{"compound": "trigonal RbLiZnO2", "space_group": "P3m1, no. 156", "system": "same cell size and shape as KLiZnO2", "method": "PBEsol", "remark": "without LO-TO splitting", "highest zone-center phonon [cm-1]": 583}
{"compound": "rhombohedral MgSrNF", "space_group": "R3m, no. 160", "method": "PET-MAD-S 1.6 (machine-learned potential)", "volume [Å³/atom]": 18.5}
{"compound": "A-type La2O3", "method": "BEEF-vdW", "volume [Å³/atom]": 16.8, "expt.": "La2O3 (Ia-3): volume 18.62 Å³/atom (diffraction)"}
{"compound": "monoclinic Rb2PdAsP", "space_group": "P21/m, no. 11", "method": "PET-MAD-S 1.6 (machine-learned potential)", "volume [Å³/atom]": 29.8}